Simulation summary

W₃SeS₅, 2D sheet by DFT-PBE => max. Γ phonon freq. (computed cell) 420.0 cm^-1
HfTaS3Se in P3m1, Nb substituting for Hf, 1 in 4 by r2SCAN+rVV10 => substitutional energy 2.03 eV
tetragonal NaZnP (100) surface in P4/nmm, tetragonal, 10.0 Å thin film by PBE+D3 => γ_surf 0.95 J/m²
rhombohedral Tl₃AsSe₃ (thallium arsenic selenide) in R3m, rhombohedral by DFT-PBE => average volume per atom 31.5 Å³/atom [expt.: volume 28.50 Å³/atom (diffraction)]
C11b niobium disilicide (001) surface in I4/mmm, tetragonal, 16.4 Å thin film by DFT-PBEsol => density of states within about 0.2 eV of the Fermi energy 0.325 states/eV per atom
monoclinic ordered Li₀.₅Na₀.₅AgO in C2/c, monoclinic, V_Li[0] center, 24-atom simulation cell, with respect to the elemental phases by PBE+D3 (remark: doubtful: it includes the strain energy of another functional's geometry) => defect formation enthalpy ΔHf 4.08 eV
trigonal Cu₆Br₂FI₃ in P31m, trigonal by SevenNet-0 (machine-learned potential) => max. Γ phonon freq. (computed cell) 334.3 cm^-1
trigonal ordered Cd₀.₂₅Hg₀.₂₅Zn₀.₅S in P3m1, trigonal, V_Zn[0] center (site 2 of 2), 32-atom simulation cell, with respect to the elemental phases by PET-OMat-S (machine-learned potential) => defect formation enthalpy ΔHf 3.74 eV